Calculations on rhombohedral BiInSe2 in R3m with HSE yield a calculated direct band gap of 0.618 eV and a hole effective mass m_h* harmonically averaged over directions of 0.267 m0. With HSE03, we obtain for O3-CoNaO2 (uniaxial strain ε = +0.5% along [1-100]) a calculated direct band gap of 3.923 eV. With WC+SOC, we obtain for orthorhombic ordered CdS0.25Se0.75 in Pmm2 a calculated direct band gap of 0.371 eV. Calculations on tetragonal MgLa2BaS5 in I4/mcm (uniaxial strain ε = +1% along [110]) with r²SCAN yield a calculated direct band gap of 1.847 eV. With LC-ωPBE, we obtain for C2HCl5 in Pnma (at 1.5 GPa) a calculated direct band gap of 12.25 eV. With evGW@r2SCAN, we obtain for rhombohedral GaCdPSe in R3m a calculated direct band gap of 1.803 eV. Calculations on monoclinic GaCsSe3 in Cc (+1.5% shear, axes [100] and [010]) with HSE yield a calculated direct band gap of 2.902 eV, a strain energy of 0.165 meV atom⁻¹ and a tangential stress of 0.098 GPa. In the lab, GaCsSe3 (P21/c) shows an optical gap of 2.17 eV (at an unstated temperature, by diffuse reflectance, on a powder). Calculations on triclinic C7H5N3S6 in P-1 with HSE06+D3 yield a calculated direct band gap of 1.291 eV and a hole effective mass m_h* harmonically averaged over directions of 1.629 m0.